First-principles data

1. KHg (P-1): r2SCAN average volume per atom 37.4 Å3/atom [measured: volume = 36.73 Å³/atom (diffraction)]
2. orthorhombic BaCdO4Si (#40): r2SCAN average volume per atom 15.7 Å3/atom
3. monoclinic Ca2FGa2InO12Si3 (#11): r2SCAN average volume per atom 11.6 Å3/atom
4. Rb6BaBi7O21 (R-3): r2SCAN average volume per atom 15.3 Å3/atom
5. Ge5Te2 (P-4m2): rev-vdW-DF2 average volume per atom 27.6 Å3/atom
6. CoCr(BO3)2 (P2/c): r2SCAN+U average volume per atom 8.3 Å3/atom
7. monoclinic AgAs3Sn2 (#9): r2SCAN+rVV10 average volume per atom 27.4 Å3/atom
8. orthorhombic N6Ti2Zn3Zr (#36): r2SCANh average volume per atom 11.2 Å3/atom
9. rhombohedral LaPtRh3SbTe3Y3 (#160): r2SCAN+rVV10 average volume per atom 23.6 Å3/atom
10. cubic Cu3GeS4 (#215): r2SCAN+rVV10 average volume per atom 17.7 Å3/atom [measured: Cu3GeS4 (C2/c): volume = 28.57 Å³/atom (296 K, diffraction)]
11. VBO4 (C2221): r2SCAN average volume per atom 13.7 Å3/atom
12. cubic MgO4Pd3 (#223): HSE06 average volume per atom 11.4 Å3/atom
13. tetragonal BaGe4Ir4 (#87): r2SCAN average volume per atom 19.1 Å3/atom
14. trigonal B19Ga3N16 (#164): r2SCAN average volume per atom 10.2 Å3/atom
15. orthorhombic CaHf2O5 (#19), spin-paired calculation: HSE06 average volume per atom 11.3 Å3/atom
16. orthorhombic ordered Ba0.5Sr0.5ZrSe0.5S2.5 (#26): HSE06 average volume per atom 24.9 Å3/atom
17. orthorhombic B5ThY (#62): r2SCAN average volume per atom 13.0 Å3/atom
18. trigonal BaSi2 (P-3m1): r2SCAN+rVV10 average volume per atom 25.2 Å3/atom [measured: volume = 25.20 Å³/atom (diffraction)]
19. monoclinic ordered PbZr0.75Ti0.25O3 (#6): HSEsol average volume per atom 13.8 Å3/atom
20. orthorhombic Ga4N4OZn (#44): HSE06 average volume per atom 11.6 Å3/atom
21. MnP-type PtGe (Pnma): r2SCAN average volume per atom 16.4 Å3/atom [measured: volume = 16.08 Å³/atom (diffraction)]
22. tetragonal Co3Ge5Li3Ni2Ti5 (#119): r2SCAN average volume per atom 13.0 Å3/atom
23. Cu6AlSi (Pmm2): r2SCAN average volume per atom 11.8 Å3/atom
24. tetragonal AsGeZr (#129): r2SCAN average volume per atom 18.9 Å3/atom
25. cubic FeTe2 (#205): r2SCAN average volume per atom 24.7 Å3/atom [measured: FeTe2 (Pnnm): volume = 21.44 Å³/atom (diffraction)]
26. FeNbO4 (Pbcn): r2SCAN+U average volume per atom 11.1 Å3/atom [measured: FeNbO4 (P2/c): volume = 10.82 Å³/atom (diffraction)]
27. tetragonal Hf2Nb7TcV2 (#123): r2SCAN average volume per atom 17.6 Å3/atom
28. Pt3Te (I4/mmm): r2SCAN+D4 average volume per atom 19.3 Å3/atom
29. tetragonal F6Rb3Tb (#139): r2SCAN average volume per atom 23.8 Å3/atom
30. monoclinic ordered K0.5Na0.5GaTe2 (#15): r2SCAN+rVV10 average volume per atom 33.4 Å3/atom
31. cubic Ga4MgO8Tl (#216): r2SCAN average volume per atom 11.4 Å3/atom
32. orthorhombic Ag2Br4Hg (#65): r2SCAN+rVV10 average volume per atom 26.6 Å3/atom